First-principles data

DFT-LDA gives SnSi3Se8 [P-4] a volume of 25.3 A^3/atom. DFT-LDA predicts that pentlandite nonacobalt octasulfide (-1% [001] uniaxial strain) has a volume of 12.9 A^3/atom. When unstrained Co9S8 (Fm-3m) is measured, the volume is 14.39 Å³/atom (diffraction). SevenNet-l3i5 (machine-learned potential) gives monoclinic ordered W0.25Mo0.75 [P2/m, No. 10] ((001) biaxial strain, ε = +1.5%) a volume of 16.1 A^3/atom. GGA-PBE predicts that orthorhombic Lu5Fe2B7 [Cmmm, No. 65] has a volume of 14.5 A^3/atom. PET-OMAD-S (machine-learned potential) gives trigonal V6BiN2 [P312, No. 149] a volume of 13.4 A^3/atom. DFT-LDA gives TiOF2 [P4/mmm] (at 3 GPa) a volume of 13.3 A^3/atom. PET-OMat-S (machine-learned potential) gives cubic double perovskite BYNO a volume of 15.6 A^3/atom. When it is measured, the volume is 14.99 Å³/atom (diffraction). GGA-PBEsol gives TaNbC2 [P-3m1] a volume of 11.0 A^3/atom. GGA-PBE gives cubic ordered GaP0.5As0.5 [P2_13, No. 198] a volume of 20.5 A^3/atom. MS2 gives rhombohedral ordered AlP0.5As0.5 [R3m, No. 160] a volume of 21.7 A^3/atom. PET-OMAD-S (machine-learned potential) gives trigonal Zn3S2Se [P3m1, No. 156] ((0001) biaxial strain, ε = +4.5%) a volume of 21.5 A^3/atom. GGA-PBEsol gives zinc blende magnesium selenide a volume of 26.2 A^3/atom. rev-vdW-DF2 gives NbMoSe3Te [P3m1] (+2% biaxial strain in the (0001) plane) a volume of 23.1 A^3/atom. SevenNet-0 (machine-learned potential) gives tetragonal YHF2 [P4/mmm, No. 123] a volume of 21.0 A^3/atom. GGA-PBEsol predicts that monoclinic InGa2N3 [Cm, No. 8] (Cm site ordering, fraction of unlike pairs = 44%) has a volume of 12.7 A^3/atom. PET-MAD-S 1.6+D3(BJ) (machine-learned potential) predicts that hexagonal Ga3PAs2 [P6_3mc, No. 186] has a volume of 21.6 A^3/atom. PET-OMAD-S (machine-learned potential) gives monoclinic ordered W0.25Mo0.75N [P2/m, No. 10] ((010) biaxial strain, ε = -1.2%) a volume of 9.7 A^3/atom. PET-MAD-S 1.6+D3(BJ) (machine-learned potential) predicts that monoclinic Bi2Sb2S3Te3 [Cm, No. 8] has a volume of 29.5 A^3/atom. r²SCAN predicts that TiZr3O8 [C222] has a volume of 13.6 A^3/atom. PBE+D3(BJ) gives trigonal SbGaAs2 [P3m1, No. 156] a volume of 27.8 A^3/atom. GGA-PBE gives NaTl-type lithium aluminide a volume of 16.1 A^3/atom. GGA-PBE gives Zn3Ge3As4F4 [Imm2] a volume of 21.2 A^3/atom. GGA-PBEsol gives tetragonal CdF2 (cadmium(II) fluoride) [P4_2/mnm, No. 136] a volume of 15.3 A^3/atom. In experiments on CdF2 (Fm-3m), the volume is 13.03 Å³/atom (diffraction). RPBE predicts that delafossite AgCoO2 [R-3m] has a volume of 11.4 A^3/atom. PET-MAD-S 1.6 (machine-learned potential) predicts that tetragonal In2AlP2Sb [I-4m2, No. 119] ((001) biaxial strain, ε = +1.5%) has a volume of 26.9 A^3/atom. rigid-ion Morse (force field) predicts that orthorhombic BaSrZrTiO6 [Pmmm, No. 47] has a volume of 13.5 A^3/atom. GGA-PBEsol predicts that cuprite (copper(I) oxide) has a volume of 12.6 A^3/atom. Measurements on it find a volume of 12.96 Å³/atom (diffraction). GGA-PBEsol gives rhombohedral In4AlP3Sb2 [R3m, No. 160] a volume of 27.8 A^3/atom. r²SCAN predicts that tetragonal TaGeSi [I4mm, No. 107] has a volume of 15.3 A^3/atom. PBE+D3(BJ) gives cubic scandium mononitride a volume of 11.2 A^3/atom. As measured, it has a volume of 11.46 Å³/atom (diffraction). GGA-PBE gives rhombohedral LiBiCl6 [R-3, No. 148] (-1% [0001] uniaxial strain) a volume of 27.1 A^3/atom. GGA-PBE predicts that orthorhombic Fe4CdB4Pb [Cmmm, No. 65] (under 16 GPa pressure) has a volume of 10.1 A^3/atom.